Within phonons at Γ and the response to a field (r2SCAN), tetragonal CdBeTe2 in I-42d is found to have a static dielectric constant used in AMSET of 10.1 and an effective polar phonon energy of 23 meV.
Within Boltzmann equation in r2SCAN+rVV10, with Ga's mass set to 27, rhombohedral CdGaSbS in R3m (temperature: 300, mass of: Ga, mass: 27.0) is found to have a coherence fraction κC/(κP + κC) at 300 K from r2SCAN BTE calculations with one element's mass modified of 0.49 %, a 4-phonon to total scattering rate ratio τ_4ph⁻¹/τ_tot⁻¹ for heat-carrying modes with one element's mass rescaled (phonon BTE, r2SCAN, 300 K) of 18.9 %, a mean free path Λ50 at which the normalized cumulative κ_lat reaches 0.5 (r²SCAN BTE, one element's mass modified, T = 300 K) of 126.5 nm, a lattice thermal conductivity along the a axis at 300 K from the Boltzmann transport equation in r2SCAN with the atomic mass of one element changed of 12.31 W m-1 K-1, a b-axis lattice thermal conductivity at 300 K (BTE, r2SCAN) with the atomic mass of one element changed of 12.31 W m-1 K-1 and a lattice thermal conductivity along the c axis at 300 K (BTE, r2SCAN, one element's mass modified) of 10.07 W m-1 K-1.
Within the Boltzmann equation for a metal (r2SCAN, scaled by Ziman's formula, with PBEsol's spin-orbit correction), tetragonal Ta3Mo5 in P4/mmm (spin-orbit: if heavy) is found to have a phonon contribution to the resistivity at 77 K from Ziman's formula with the r2SCAN functional and any spin-orbit coupling (SOC) correction of 0.71 μΩ·cm.
wurtzite magnesium selenide was studied in strained cells' stresses (r2SCAN+rVV10), where its longitudinal elastic modulus (AMSET input) equals 73 GPa.
monoclinic ZnTeO4 in P2/c was studied in r2SCAN+rVV10, harmonic, where its RMS displacement of Te along one axis at 298 K (r2SCAN+rVV10) equals 0.0559 angstrom.
Within r2SCAN+rVV10, with independent particles, orthorhombic Ba3Al2Ge3 in Cmcm is found to have an extinction coefficient k of the film at 193 nm of 1.87 and a refractive index n of the film at 193 nm of 0.86.
Within r2SCAN+rVV10, trigonal TlRhTe2 in P-3m1 is found to have a shear modulus of 23 GPa and a modulus of elasticity of 60 GPa.
Within r²SCAN, NbCoB2 in Pnma is found to have a net magnetic moment μ of 0.00 μ_B/atom.
tetragonal CaBe2N2 in I4/mcm was studied in r²SCAN, where its shear modulus equals 70 GPa and its modulus of elasticity equals 176 GPa.
Within r²SCAN, a (111)-oriented surface of monoclinic Sr2EuSbO6 in P21/c is found to have an E_surf of 1.18 J m⁻².
Within HSE, orthorhombic Zn2BeO3 in Imm2 is found to have a BTE-calculated a-axis lattice thermal conductivity κL at T = 300 K at the HSE06 level of 23.41 W m-1 K-1, a BTE-calculated LTC along the b axis at 300 K using HSE06 of 23.14 W m-1 K-1, a lattice part of the thermal conductivity parallel to c at 300 K (Boltzmann transport theory, HSE06 hybrid DFT) of 20.35 W m-1 K-1, a κ-weighted median phonon MFP (HSE06, BTE, 300 K) of 75.1 nm, an isotropic average of κl at 300 K in the absence of isotopic disorder (HSE06 Boltzmann transport calculation) of 24.20 W m-1 K-1 and a τ_4ph⁻¹/τ_tot⁻¹ for heat-carrying phonons at T = 300 K (HSE06, Boltzmann equation) of 5.0 %.
In3GaTi2O10 in P21 (gap: G0W0, wavelength: 248, period: 100, width: 30, height: 150) was studied in r2SCAN+U with the gap of G0W0@r2SCAN, with independent particles, where its refractive index n of the film at 248 nm equals 3.02 and its extinction coefficient k of the film at 248 nm equals 0.54.
Within Boltzmann equation in the hybrid HSE06, with Se's mass set to 32.1, orthorhombic La4O4Se2S in Amm2 (temperature: 300, mass of: Se, mass: 32.1) is found to have an average κL at 300 K (HSE06 BTE, one element's mass modified) of 4.33 W m-1 K-1, a largest eigenvalue of the κl tensor at 300 K (Peierls–Boltzmann equation, HSE06, mass of one species rescaled) of 6.02 W m-1 K-1, a lowest directional κL at 300 K from the HSE06 phonon Boltzmann transport equation with one element's mass modified of 2.40 W m-1 K-1, a κph along the most conductive direction divided by κph along the least conductive at 300 K (Peierls–Boltzmann equation, HSE06, one element's mass artificially changed) of 2.51, a mean lattice thermal conductivity κl at 300 K from HSE06 Boltzmann transport, with all elements monoisotopic and one assigned a different mass of 4.35 W m-1 K-1 and a mean relative phonon linewidth at 300 K (BTE, HSE06, one element's mass changed) of 2.01 %.
Within r²SCAN, a (010)-oriented surface of orthorhombic Ta3AlC in Cmcm is found to have an E_surf of 2.61 J m⁻².
Within r2SCAN+rVV10, SrRh4Sb2 in I4/mcm is found to have a computed E_gap of 0.00 eV.
Within r2SCAN+rVV10, the (120) surface of Hg4Se3S in Pmn21 (remark: perhaps lowered by a distortion) is found to have an E_surf of 0.25 J m⁻².
monoclinic Pd3AgBi in P21/m was studied in r²SCAN, where its E_f equals -0.18 eV per atom.
Within r²SCAN, NiBe2 in Fddd is found to have a calculated density of 5.00 g/cc, an E_hull (compound itself excluded from the hull) of 19 meV/atom, a cohesive energy per atom of 4.42 eV per atom and an electronic DOS g(EF) of 0.24 per eV per atom.
rhombohedral Bi2SeS2 in R-3m was studied in perturbation theory (r2SCAN), where its ε_inf specified in the AMSET settings equals 12.6.
Within GGA-PBEsol, cubic Ir3Ge7 in Im-3m is found to have an average volume per atom of 16.3 A^3/atom.
Within GGA-PBEsol, WC-type niobium mononitride is found to have an electron-phonon resistivity at 300 K along the direction of highest conductivity of 27.55 μΩ·cm, an electrical resistivity anisotropy ratio (max/min) of 1.40, a phonon-limited electrical resistivity at 77 K from the Ziman formula of 2.02 μΩ·cm, a phonon-limited (1/ρ)(dρ/dT) at T = 300 K of 0.511 % per K, a Drude transport lifetime τtr at T = 300 K of 56.9 fs and a plasma frequency (PBEsol) of 1.68 eV. In experiments on NbN (Fm-3m), the plasma energy is 10.6 eV (film, ellipsometry).
Tb2FeCo2 in Immm was studied in r²SCAN, where its calculated density equals 9.08 g/cc, its E_hull (compound itself excluded from the hull) equals 42 meV/atom and its electronic DOS g(EF) equals 0.64 per eV per atom.
Within Boltzmann equation in r2SCAN+U, with W's mass set to 55, MnWO4 in P2/c (temperature: 300, mass of: W, mass: 55.0) (remark: without scattering by spins) is found to have a directionally averaged κL at 300 K from the r2SCAN+U phonon BTE with one element's mass altered of 6.26 W m-1 K-1, a largest eigenvalue of the κl tensor at 300 K (Peierls–Boltzmann equation, r2SCAN+U, mass of one species rescaled) of 9.08 W m-1 K-1, a lowest directional κL at 300 K (r2SCAN+U, phonon BTE, one element's mass altered) of 4.03 W m-1 K-1, a lattice thermal conductivity anisotropy ratio κ_max/κ_min at 300 K (BTE, r2SCAN+U, one element's mass changed) of 2.25, an average isotopically pure lattice thermal conductivity at 300 K (BTE, r2SCAN+U, atomic mass of one element modified) of 6.27 W m-1 K-1 and an a-axis lattice thermal conductivity at 300 K (BTE, r2SCAN+U, atomic mass of one element modified) of 5.70 W m-1 K-1.
rhombohedral ScAlCO in R-3m (temperature: 900, bands: hse06, carriers: electrons, doping: 19) was studied in strained cells' levels (r2SCAN, without spin-orbit coupling), where its deformation potential constant E1 for electrons equals 2.3 eV.